Simulation summary

## monoclinic Sb₂O₅ [C2/c, #15]
PBEsol results
cell parameter a: 12.728 Å
unit-cell parameter b: 4.832 Å
c-axis length: 5.464 Å
∠(a, c): 103.69 °
measured: a = 12.65, b = 4.78, c = 5.42 Å (powder, X-ray diffraction, on the paper's own axes)

## uvarovite (Ca₃Cr₂Si₃O₁₂)
optB88-vdW results
cell parameter a: 12.049 Å
measured: a = 11.996 Å

## Na2Ti2As2O [I4/mmm]
MS2 results
cell parameter a: 4.055 Å
c-axis length: 15.167 Å
measured: a = 4.07, c = 15.288 Å (anti-K2NiF4 type)

## EuPO4 [P21/c]
r2SCANh results
cell parameter a: 6.341 Å
unit-cell parameter b: 6.879 Å
c-axis length: 8.022 Å
∠(a, c): 126.29 °
measured: b = 6.862 Å (diffraction, on the paper's own axes)

## β-KBiSe₂
revPBE+D3 results
cell parameter a: 4.226 Å
c-axis length: 22.939 Å
measured: a = 4.264, c = 23.029 Å (298 K, synchrotron powder diffraction)

## hexagonal In₂BP₃O₁₂ [P6₃/m, #176]
r2SCAN results
cell parameter a: 8.200 Å
c-axis length: 7.798 Å
measured: a = 8.17, c = 7.737 Å (293 K, diffraction)

## YAB (YAl3(BO3)4) [R32]
r2SCAN results
cell parameter a: 9.281 Å
c-axis length: 7.222 Å
measured: a = 9.287 Å

## cubic KNbO₃ [Pm3̄m, #221]
vdW-DF2 results
cell parameter a: 4.077 Å
measured: a = 4.02 Å (E2_1 (perovskite type), listed as cubic, diffraction)